Computed values

LiCr5S8 (C2/m) | DFT (r2SCAN) | formation enthalpy: -1.1 eV/atom
Lu3RhO6 (#146) | r²SCAN+rVV10 | net magnetization: 0.0 μB/atom
TiVF6 (#225) | PBE0 | atomic volume: 15 Å³/atom
BaSO3 (barium sulphite) (#11) | DFT (PBE) | net magnetization: 0.0 μB/atom
Cs2ZnCo2Se4 (#134) | r²SCAN+rVV10 | atomic volume: 27 Å³/atom
AlCrO2(OH)2 (#6) | PBEsol+U+V | fraction of d character at the top of the valence band in PBEsol+U+V: 14 % | average Hubbard interaction ⟨U⟩ by the linear-response (LR) method: 6.39 eV | metal–ligand Hubbard ⟨V⟩ (LR): 0.98 eV
Lu2B3 (#166) | DFT (r2SCAN) | formation enthalpy: -0.7 eV/atom
ZrTaRe2 (#225) | DFT (r2SCAN) | net magnetization: 0.0 μB/atom
Gd2Ir5Be2Sn (P4/mbm) | PBEsol, fully quasi-harmonic | mean linear thermal expansion coefficient at 300 K (full QHA, PBEsol): 9.7 ×10⁻⁶ K⁻¹
SrCa2Zr2O7 (Cmc21), compare: mixture | DFT (PBE) | PBE-optimized volume: 14.17 Å³/atom | PBE formation energy: -3.221 eV/atom
ThRhGa (P-62m) | DFT (r2SCAN) | net magnetization: 0.0 μB/atom
Y4Ag4O9 (R3m) | DFT (r2SCAN) | atomic volume: 15 Å³/atom
Si2O3Cl2 (#150) | optB86b-vdW | atomic volume: 23 Å³/atom; vs expt.: Si2O3Cl2 (R-3): volume = 20.34 Å³/atom (291 K, diffraction)
EuAuBi (#186) | DFT (r2SCAN) | crystallographic density D_x: 11.05 g/cm^3 | decomposition energy ΔE_d (compound minus competing phases): 11 meV atom⁻¹ | cohesive energy: 3.45 eV/atom | density of states at the Fermi level: 0.12 per eV per atom
CoNi4In (F-43m) | DFT (r2SCAN) | crystallographic density D_x: 9.15 g/cm^3 | decomposition energy ΔE_d (compound minus competing phases): 173 meV atom⁻¹ | cohesive energy: 4.20 eV/atom | density of states at the Fermi level: 0.85 per eV per atom
Fe6GeAs2 (#189) | DFT (PBE) | maximum atomic magnetic moment μ_max: 2.24 μB | saturation magnetisation μ_0M_s: 1.17 T | absolute spin polarisation at the Fermi level: 72 % | E(lowest non-FM order) − E(FM): 71.7 meV per magnetic atom
Ra2ThTiO6 (Amm2) | r²SCANh | computed min. direct gap: 4.56 eV | crystallographic density D_x: 8.07 g/cm^3 | decomposition energy ΔE_d (compound minus competing phases): 83 meV atom⁻¹
RaB2O3F2 (#150) | hybrid DFT (HSE06) | formation enthalpy: -3.0 eV/atom
Pb2InBr5 (#140), gap: HSE06, wavelength: 589, thickness: 500 | r²SCAN+rVV10 with independent particles and HSE06's gap, where absorption reaches 1 per μm (remark: by direct transitions alone, 0.12 eV above the indirect gap) | optical absorption edge taken at α = 1 μm⁻¹: 3.40 eV
BaP3 (#12) | r²SCAN+rVV10 | atomic volume: 24 Å³/atom
P (elemental phosphorus) (#191) | DFT (PBE) | net magnetization: 0.0 μB/atom
Mn7Cl12 (P1) | DFT (r2SCAN) | formation enthalpy: -1.4 eV/atom
Ba3Tm2O6 (#167) | the Hubbard-I limit (on PBEsol, with multiplets scaled to measurement) | valency of the f-element ion within the Hubbard-I approximation: 3 | energy cost of promoting an electron from the occupied bands into the f states within Hubbard-I: 5.1 eV
tetragonal γ-lithium metaaluminate | G0W0 with the Bethe-Salpeter equation (from r²SCAN) | computed optical band gap (G0W0-BSE): 7.34 eV | lowest direct excitonic transition energy from G₀W₀ and the Bethe–Salpeter equation: 7.34 eV | computed exciton binding energy E_b accounted for in the optical band gap: 0.90 eV
TlSnF3 (#8) | r²SCAN+rVV10 | crystallographic density D_x: 6.77 g/cm^3 | decomposition energy ΔE_d (compound minus competing phases): 9 meV atom⁻¹ | cohesive energy: 3.94 eV/atom
Cs2PbHgF6 (#225) | r²SCANh | computed VBM–CBM gap: 3.4 eV
BaHfCl6 (#148) | DFT (PBE) | atomic volume: 33 Å³/atom
CaIn2As2 (#166) | DFT (PBE) | formation enthalpy: -0.6 eV/atom
NbSBr (P21/m) | r²SCAN+rVV10 | atomic volume: 22 Å³/atom
KLaO2 (#227) | DFT (r2SCAN) | crystallographic density D_x: 4.74 g/cm^3 | decomposition energy ΔE_d (compound minus competing phases): 9 meV atom⁻¹ | cohesive energy: 5.47 eV/atom; vs expt.: KLaO2 (α-NaFeO2 type, R-3m): density = 4.68 g/cm³ (powder, directly measured, not X-ray density)
K3AlF6 (tripotassium hexafluoroaluminate) (#225) | r²SCAN0 | net magnetization: 0.0 μB/atom
thortveitite-type manganous pyrophosphate | r²SCAN+U | maximum atomic magnetic moment μ_max: 4.26 μB | saturation magnetisation μ_0M_s: 0.00 T | E(lowest non-FM order) − E(FM): -2.5 meV per magnetic atom